| Crystal | Space group | System | Functional | Theoretical band gap [eV] | lab value |
|---|---|---|---|---|---|
| ordered Sn0.125Si0.375Ge0.5 | P-4m2, no. 115 | - | HSE06@PBE | 0.8 | - |
| H2TaNbO6 | R3 | - | r²SCAN | 2.7 | - |
| Hg2Cd2STe3 | Pm, no. 6 | - | PBEsol | 0.0 | - |
| Ga6N5P | P3m1, no. 156 | - | PBE | 0.0 | - |
| AgRu3 | Immm, no. 71 | - | r²SCAN+rVV10 | 0.0 | - |
| Zn3SSe2 | I-4m2, no. 119 | - | PBE0 | 3.4 | - |
| 2H-WSSe | P63mc | +3% shear strain between [1-100] and [11-20] | GW (G0W0 from PBE) | 1.2 | WSSe (P3m1): optical gap = 1.89 eV (film, 1 layer, 4 K, reflectance contrast and photoluminescence) |
| ordered In0.75Ga0.25Se | P3m1, no. 156 | uniaxial strain ε = -1% along [1-100] | PBE0@PBE | 1.7 | - |
| FeMnCaP2 | I-4m2, no. 119 | -1% biaxial strain parallel to (001) | PBEsol | 0.0 | - |
| SnCdO3 | R32, no. 155 | +2% biaxial strain parallel to (11-20) | HSE06@PBE | 1.7 | unstrained SnCdO3 (perovskite): band gap = 3.0 eV |
| W2Si3C5 | I-4m2, no. 119 | -2% biaxial strain parallel to (001) | r²SCAN | 0.0 | - |
| GaS | P-6m2, no. 187 | +3% biaxial strain parallel to (0001) | PBE0 | 2.4 | unstrained GaS (beta, hexagonal layered, P63/mmc): band gap = 2.62 eV (single crystal, 10 K, optical transmission) |